We ran DFT (PBEsol) on the (100) surface of BaCaCuO3 (C2/m) (6.2 Å film) and found that its DOS near EF (about ±0.2 eV) is 0.110 states/eV per atom.
We ran DFT (r2SCAN) on IrSbTe (P213) and found that its formation enthalpy is -0.50 eV atom⁻¹.
We ran DFT-LDA on zinc-blende HgSe and found that its computed ε(lowest unoccupied) − ε(highest occupied) is 0.000 eV.
We ran hybrid DFT (HSE06) on the neutral Nb vacancy (site 3 of 3) in trigonal Nb3Mo3CN5 (P3m1) (48-atom supercell) and found that its DOS near EF (about ±0.4 eV) is 0.332 states/eV per atom.
We ran DFT (r2SCAN) on the (001) surface of tetragonal Rb3Mn2Br7 (I4/mmm) (film 13.6 angstroms in thickness) (remark: not the ground state) and found that its electron affinity is 2.43 eV.
We ran r2SCAN+SOC on Zn substituting for Mg (next to 7 Ag, 4 Mg and 3 Pd) in Mg4Pd2Ag3 (P-3m1) (1 in 16) (remark: doubtful: it includes the strain energy of another functional's geometry) and found that its substitutional energy is 0.27 eV.
When neutral Ti on the Ru site (next to 3 Ta and 5 Ti) in monoclinic Ti4TaRu3Cu2 (Cm) (30-atom supercell) is calculated with hybrid DFT (HSE06), the DOS near EF (about ±0.4 eV) is 0.578 states/eV per atom.
We ran MACE-MPA-0 (machine-learned potential) on tetragonal Sc4HfNi5 (P4/mmm) (remark: without LO-TO splitting) and found that its top zone-centre optical mode is 228 cm-1.
When the (110) surface of orthorhombic AgAlTe2 (Pmn21) (film 7.9 angstroms in thickness) is calculated with hybrid DFT (HSE06), the valence band maximum below the vacuum level is 5.99 eV.
When cubic CrN is calculated with AM05 (remark: not the ground state), the DOS near EF (about ±0.4 eV) is 0.953 states/eV per atom, the spin polarization around the Fermi energy is 58.72 % and the maximum local spin moment is 2.390 μB. As measured, it has an ordered moment of 2.4 μB (for Cr, in the orthorhombic phase below the Néel point, by neutron diffraction).
We ran hybrid DFT (HSE06) on the (11-20) surface of rhombohedral KGdS2 (R-3m) (film 8.1 angstroms in thickness) and found that its maximum local spin moment is 6.878 μB.
We ran rev-vdW-DF2 on the (010) surface of monoclinic Ba2CaIn2Sb4 (C2/m) (film 10.2 angstroms in thickness) (remark: doubtful) and found that its DOS near EF (about ±0.2 eV) is 0.380 states/eV per atom.
We ran hybrid DFT (HSE06) on the (11-20) surface of trigonal RbCdInCl6 (P312) (film 10.0 angstroms in thickness) and found that its electron affinity is 3.67 eV.
We ran DFT (PBEsol) on monoclinic Cd2ZnSeTe2 (Cm) and found that its volume per atom is 29.7 Å³ per atom.
When the (11-20) surface of trigonal VCo2NiSi5 (P3m1) (film 5.6 angstroms in thickness) is calculated with hybrid DFT (HSE06) (remark: doubtful: the cells may differ in a second way, such as a distortion that only some of them made, so their differences needn't come from the stated change), the DOS near EF (about ±0.2 eV) is 0.378 states/eV per atom.
We ran DFT (PBEsol) on neutral P on the Ga site (site 1 of 4) in rhombohedral Ga6PAs5 (R3) (24 atoms per supercell, pure elements as reference) and found that its formation energy E_f is 2.31 eV.
We ran mBEEF on Sb substituting for As in HfTiAsP (P-3m1) (1 in 8) (remark: doubtful: it includes the strain energy of another functional's geometry) and found that its substitutional energy is 1.04 eV.
When orthorhombic ordered InP0.25As0.25Sb0.5 (Amm2) is calculated with DFT (r2SCAN), the GH is 25.42 GPa, the E_Hill is 65.36 GPa, the Poisson's ratio νH in the Hill approximation is 0.286, the theoretical Vickers hardness (Hv, empirical model) is 3.838 GPa, the polycrystalline longitudinal elastic wave velocity vl is 3.959 km s⁻¹ and the polycrystalline shear wave velocity is 2.168 km s⁻¹.
When the neutral Fe vacancy (next to 8 Fe) in tetragonal Fe5GaAl2 (I4/mmm) (32 atoms per supercell, pure elements as reference) is calculated with DFT (PBEsol), the formation energy E_f is 2.23 eV.
We ran HSE06+D3(BJ) on the neutral Ta vacancy in trigonal ordered Hf0.5Zr0.5TaTe4 (P-3m1) (36 atoms per supercell, pure elements as reference) (remark: doubtful: it includes the strain energy of another functional's geometry) and found that its formation energy E_f is 2.32 eV.
When substitutional Si on the Pd site in A15 V3Pd (12.5% Si doping) is calculated with vdW-DF3-opt1, the DOS near EF (about ±0.4 eV) is 1.190 states/eV per atom.
When the (10-10) surface of trigonal GaAl2P3 (P31m) (film 5.8 angstroms in thickness) is calculated with optB88-vdW, the electron affinity is 4.73 eV.
We ran DFT (r2SCAN) on the (001) surface of cubic Ca2NF (Fd-3m) (film 9.9 angstroms in thickness) and found that its valence band maximum below the vacuum level is 2.95 eV.
When substitutional C on the N site in cubic RbVN2 (Fd-3m) (1 out of 16) is calculated with DFT (PBEsol) (remark: doubtful: the cell's symmetry or starting geometry may have kept it from a lower structure), the substitutional energy is 3.41 eV.
We ran MACE-MPA-0 (machine-learned potential) on Au13Cu2 (P-1) and found that its volume per atom is 17.4 Å³ per atom.
When substitutional S on the B site in hexagonal YRh3B2 (P6/mmm) (1 out of 12) is calculated with vdW-DF, the DOS near EF (about ±0.4 eV) is 0.368 states/eV per atom.
We ran rev-vdW-DF2 on the neutral Ca vacancy (4-fold site) in triclinic Sr2Ca3Zn2 (P-1) (35 atoms per supercell, pure elements as reference) (remark: doubtful: it includes the strain energy of another functional's geometry) and found that its formation energy E_f is 1.17 eV.
We ran hybrid DFT (HSE06) on the (110) surface of tetragonal Y4RuPt3 (P4/mmm) (film 12.1 angstroms in thickness) and found that its computed energy gap is 0.00 eV.
When the (110) surface of cubic Cs2KIrF6 (Fm-3m) (film 6.4 angstroms in thickness) is calculated with optPBE-vdW, the computed direct band gap is 1.308 eV.
We ran HSE06+D3(BJ) on substitutional Ge on the O site (site 5 of 5) in beta-V2O5 (1 out of 20) and found that its computed ε(lowest unoccupied) − ε(highest occupied) is 1.023 eV, its net magnetic moment of the simulation cell (spin only) is 4 μB and its maximum local spin moment is 1.107 μB.
We ran r2SCAN+D3(BJ)-ATM on the (010) surface of monoclinic MoIr5 (C2/m) (film 7.7 angstroms in thickness) and found that its surface formation energy is 3.58 J m⁻².
We ran hybrid DFT (HSE06) on the (100) surface of tetragonal PbB2Se4 (I422) (film 11.1 angstroms in thickness) and found that its mean nearest-neighbour distance is 2.207 Å, its film thickness measured between the outermost atomic centers is 9.713 Å and its smallest interatomic separation is 2.048 Å.